Simulation summary

When BaSbTe₂F (P2₁/c, No. 14) is calculated with rVV10 (remark: without LO-TO splitting), the highest phonon wavenumber at q = 0 (without LO–TO splitting) is 262 cm-1.

We ran r2SCAN meta-GGA on BaSrPb (P4/nmm) and found that its electron effective mass m* is 0.12 m0.

We ran GGA-PBEsol on Ru₆CoAl (Pm-3, No. 200) and found that its formation enthalpy is 0.27 eV atom⁻¹.

We ran GGA-PBEsol on Cd₂Be₄Se₃Te₃ (P3m1, No. 156) (+0.8% biaxial strain in the (0001) plane) and found that its mean atomic volume is 23.3 Å^3/atom.

When Sn₃As₂Se₃Te₃ (C2/m, No. 12) is calculated with HSE06 hybrid DFT, the calculated energy band gap is 0.00 eV.

When NaSr₂Ca₂B₃N₆ (Fmmm, No. 69) is calculated with SevenNet-l3i5 (machine-learned potential), the formation enthalpy is -1.11 eV atom⁻¹.

We ran EAM (force field) on FeCu₃Ni₃ (I4mm, No. 107) and found that its wavenumber of the lowest-lying optical phonon at the Brillouin zone centre (negative if imaginary) is 81.79 cm-1.

We ran HSE06 hybrid DFT on Au₇Ni (I4/mmm, No. 139) and found that its wavenumber of the lowest-lying optical phonon at the Brillouin zone centre (negative if imaginary) is 56.94 cm-1.

When CuInTe₂ (Pmn2₁, No. 31) is calculated with r2SCAN meta-GGA, the K0 is 47 GPa. Measurements on CuInTe2 (chalcopyrite, I-42d) find a bulk modulus of 45.4 GPa.

We ran r2SCAN meta-GGA on Ta₃Ir₂ (P4/mmm, No. 123) and found that its mean atomic volume is 16.4 Å^3/atom.

We ran r2SCAN meta-GGA on ZrTiVN3 (P3m1) (+1.6% biaxial strain in the (0001) plane) and found that its a is 3.116 Å, its cell length c is 7.322 Å, its crystallographic density Dx is 6.258 g/cm3, its mean distance to the closest neighbouring atom is 2.151 Å, its shortest bond length from N to its first coordination sphere is 2.117 Å and its first-shell N bond distance (max.) is 2.258 Å.

We ran HSEsol on AlGaSe₂Te (R3m, No. 160) and found that its calculated min. direct gap is 0.681 eV.

When V₅MoFe₄ (P4/mmm, No. 123) is calculated with rVV10, the average DOS within approximately ±0.2 eV of the Fermi level is 1.122 states/eV per atom, the polycrystalline shear modulus in the Voigt-Reuss-Hill approximation is 73.40 GPa, the Hill-averaged Young's modulus is 196.9 GPa, the elastic stiffness c11 is 312.9 GPa, the elastic stiffness c12 is 165.3 GPa and the elastic stiffness c13 is 146.8 GPa.

When HfNi₂Ru₄Zn (Amm2, No. 38) (-1.5% biaxial strain in the (001) plane) is calculated with r2SCAN meta-GGA, the a is 4.238 Å, the unit-cell parameter b is 5.371 Å, the cell length c is 9.486 Å, the crystallographic density Dx is 11.78 g/cm3, the mean distance to the closest neighbouring atom is 2.541 Å and the shortest bond length from Hf to its first coordination sphere is 2.603 Å.

When Ag₄Mg₅Tl (P4/mmm, No. 123) (+3% biaxial strain in the (001) plane) is calculated with GGA-PBEsol, the average DOS within approximately ±0.2 eV of the Fermi level is 0.318 states/eV per atom and the mean in-plane stress σ∥ (positive = tensile) is 1.602 GPa.

When Li2RhGa (F-43m) (-1.2% biaxial strain in the (001) plane) is calculated with N12 (remark: doubtful: the differences between the cells may be largely numerical noise or rounding; without LO-TO splitting), the highest phonon wavenumber at q = 0 (without LO–TO splitting) is 505 cm-1.

We ran Stillinger-Weber (force field) on 15R-ZnS (R3m, No. 160) (+2.25% shear strain between [1-100] and [11-20]) and found that its strain energy is 0.710 meV/atom and its shear component of the stress tensor is 0.521 GPa.

When FeCoIn (I4mm, No. 107) is calculated with GGA-PBEsol (remark: without LO-TO splitting), the highest phonon wavenumber at q = 0 (without LO–TO splitting) is 259 cm-1.

We ran r2SCAN meta-GGA on Mo₃Pt₂NiSi₃ (P3m1, No. 156) and found that its crystallographic density Dx is 9.353 g/cm3, its mean distance to the closest neighbouring atom is 2.447 Å, its a is 3.957 Å, its cell length c is 10.75 Å and its average nearest-neighbor distance at the 8-coordinate Pt site is 2.590 Å.

When TaPdNi₂ (P4/mmm, No. 123) (on the lattice of TaFeNi2) is calculated with GGA-PBEsol, the net spin moment is 0.00 μB per atom.

We ran rVV10 on Bi2Sb2Te3S3 (Pm) and found that its mean atomic volume is 30.7 Å^3/atom.

We ran PET-OMat-S (machine-learned potential) on Ru₄Co₂NiAl₇ (C2/m, No. 12) and found that its K0 is 186 GPa.

When Ca₃AlNSb₂ (Immm, No. 71) is calculated with HSE06 hybrid DFT, the calculated energy band gap is 0.00 eV.

When Ba₂SbTaO₆ (R-3, No. 148) (at 6 GPa) is calculated with GGA-PBEsol (remark: without LO-TO splitting), the highest phonon wavenumber at q = 0 (without LO–TO splitting) is 783 cm-1.

We ran vdW-DF3-opt1 on Ga₂TeS (P3m1, No. 156) (P3m1 order with 17% unlike pairs) and found that its calculated energy band gap is 0.00 eV.

When K₅HBr₄ (R-3m, No. 166) is calculated with PET-MAD-S 1.6 (machine-learned potential) (remark: without LO-TO splitting), the highest phonon wavenumber at q = 0 (without LO–TO splitting) is 592 cm-1.

We ran DFT-LDA on L12 TiPd₃ (-3.6% uniaxial strain along [111]) and found that its mean atomic volume is 13.9 Å^3/atom. Experiment gives unstrained TiPd3 (Pm-3m) a volume of 13.94 Å³/atom (diffraction).

When Fe₂WCSn (P4/mmm, No. 123) (+2% biaxial strain in the (001) plane) is calculated with HSE06 hybrid DFT, the net spin moment is 0.84 μB per atom.

We ran GGA-PBEsol on Ir₅Ni (Cmmm, No. 65) and found that its wavenumber of the lowest-lying optical phonon at the Brillouin zone centre (negative if imaginary) is 113.5 cm-1.

We ran DFT-LDA on L12 AlCo₃ and found that its net spin moment is 0.92 μB per atom.

When Zr₂MnRh (Cmmm, No. 65) is calculated with MACE-MPA-0 (machine-learned potential) (remark: without LO-TO splitting), the highest phonon wavenumber at q = 0 (without LO–TO splitting) is 213 cm-1.

We ran DFT-LDA on Ti2W3 (R-3m) and found that its average DOS within approximately ±0.2 eV of the Fermi level is 1.168 states/eV per atom.